Computed values

* orthorhombic GeMgN2 (Pna21): PBE0@PBE computed bandgap energy 5.0 eV; vs lab value: GeMgN2 (Pna21): band gap 4.28 eV (film, optical transmittance)
* AuLuSn (F-43m), (110) surface plane, slab thickness = 7.0 Å: PBE computed bandgap energy 0.0 eV
* Ge5P6Si (Cm), sheet, 2L: PBE+D3 computed bandgap energy 0.8 eV
* Li2TiSiO5 (P4/nmm): LDA+U computed bandgap energy 3.7 eV
* D03 AlFe3, (110) surface plane, slab thickness = 4.0 Å: r2SCAN computed bandgap energy 0.0 eV; vs lab value: bulk AlFe3 (Fm-3m): band gap 0 eV (metallic, no gap)
* KAgSiO3 (C2/c), (001) surface, 10.0 Å film: PBE0@PBE computed bandgap energy 4.3 eV
* Bi2MnTe4 (R-3m), sheet, 2L: LDA computed bandgap energy 0.5 eV; vs lab value: Bi2MnTe4 (R-3m): band gap 0.06 eV (film, 2 layers, 7 eV laser ARPES)
* antifluorite Na2O, (111) surface plane, slab thickness = 9.6 Å: PBE computed bandgap energy 1.7 eV
* Al3Ba3Ge2Si (R32), (10-10) surface plane, slab thickness = 6.6 Å: PBEsol computed bandgap energy 0.0 eV
* SnSi2O6 (C2): AM05 computed bandgap energy 3.4 eV
* Cd4HgTe5 (I-4), (100) surface plane, slab thickness = 5.1 Å: RPBE computed bandgap energy 1.8 eV; vs lab value: bulk Cd4HgTe5 (alloy, F-43m): band gap 1.05 eV (300 K, optical transmission)
* Sb2S3, sheet: HSEsol computed bandgap energy 1.9 eV
* Hf3S3Te2Se (P31m), sheet, 1 layer: PBE+D3(BJ) (remark: doubtful: the gap is so narrow that the bands may be crossed or inverted) computed bandgap energy 0.1 eV
* Al3TaTi2 (Pmmm): PBEsol computed bandgap energy 0.0 eV
* zabuyelite (CLi2O3), (001) surface plane, slab thickness = 5.8 Å: HSE06@PBE computed bandgap energy 6.7 eV; vs lab value: bulk CLi2O3 (C2/c): optical gap 7.5 eV (roughly, between 7.1 and 7.6 eV by the onset's assumed shape, at 295 K, by reflection electron energy loss spectroscopy)
* As2Fe, (100) film, ca. 10 Å thick: PBEsol computed bandgap energy 0.0 eV
* SSeSn (P-6m2): HSE06 computed bandgap energy 0.0 eV; vs lab value: SSeSn (alloy, P-3m1): band gap 1.59 eV (nanostructure, diffuse reflectance)
* NiCoPtAl3 (P4mm), (110) surface, 8.1 Å film: PBE computed bandgap energy 0.0 eV
* CdLi2P2Zn (R3m), (11-20) surface plane, slab thickness = 6.3 Å: PBE0@PBE computed bandgap energy 2.2 eV
* Cd2SeTe (R3m): HSE06@PBE computed bandgap energy 0.8 eV
* CsI (Fm-3m), (001) surface plane, slab thickness = 15.3 Å: PBE computed bandgap energy 4.0 eV; vs lab value: bulk CsI (Pm-3m): band gap 6.1 eV (300 K, Tl-activated scintillator)
* NbSe2 (P63/mmc), sheet, 1-layer: optB88-vdW computed bandgap energy 0.0 eV; vs lab value: bulk NbSe2 (2H, P63/mmc): band gap 0 eV (a metal, no gap)
* rutile O2W, (100) surface plane, slab thickness = 4.9 Å: LDA computed bandgap energy 0.0 eV
* BiS3Sb (Cm), sheet, 1-layer: LAK computed bandgap energy 1.8 eV
* Al2Ga2SSeTe2, sheet: PBE+D3 computed bandgap energy 1.6 eV
* ReSTe (P63mc), sheet, 2L: PBE+D3(BJ) computed bandgap energy 0.0 eV
* PtSe4Sn (C2/m), sheet, 1-layer: HSEsol computed bandgap energy 1.5 eV
* Cd2SeTe2Zn (Imm2), (010) surface plane, slab thickness = 6.5 Å: LDA computed bandgap energy 1.1 eV
* WMo3 (Cmmm), (010) surface, 4.4 Å film: WC computed bandgap energy 0.0 eV
* MgO (Fm-3m): HSE06 computed bandgap energy 6.2 eV; vs lab value: band gap 7.8 eV (rock-salt, approximate)
* Bi2GeTe4 (R3m): HSE06 (remark: doubtful: the step to a band edge, which was taken from another method's bands, may not hold here) computed bandgap energy 0.4 eV; vs lab value: Bi2GeTe4 (trigonal, R-3m): band gap 0.19 eV
* rock-salt CaTe, (110) surface plane, slab thickness = 11.1 Å: HSE06 computed bandgap energy 2.1 eV; vs lab value: bulk CaTe (Fm-3m): optical gap 4.1 eV